Bulk modulus: calculated and measured

### rock-salt LaP
| source | value | notes |
|---|---|---|
| DFT (r2SCAN) | 76 GPa | calculated |
| DFT (PBE) | 72.64 GPa | calculated |
| DFT (PBEsol) | 77.99 GPa | calculated |
| experiment | 67 GPa | - |

### two-layer pseudowollastonite (CaSiO3)
| source | value | notes |
|---|---|---|
| r2SCAN+rVV10 | 93 GPa | calculated |
| DFT (r2SCAN) | 89 GPa | calculated |
| experiment | 76 GPa | single crystal, single-crystal XRD in diamond anvil cell to 13.6 GPa |
| experiment | 81 GPa | single crystal, single-crystal XRD in diamond anvil cell to 10 GPa |

### alpha-cristobalite SiO2 (P41212)
| source | value | notes |
|---|---|---|
| DFT (LDA) | 11.34 GPa | calculated |
| DFT (r2SCAN) | 14.9 GPa | calculated |
| hybrid DFT (HSE06) | 15.7 GPa | calculated |
| experiment | 16.4 GPa | Hill average of Brillouin-scattering elastic constants |
| experiment | 11.5 GPa | single crystal, X-ray diffraction under pressure |

### Ta2AlC MAX phase (P63/mmc)
| source | value | notes |
|---|---|---|
| PBE0 | 206 GPa | calculated |
| DFT (LDA) | 213 GPa | calculated |
| DFT (r2SCAN) | 208 GPa | calculated |
| experiment | 251 GPa | by compression in a diamond-anvil cell |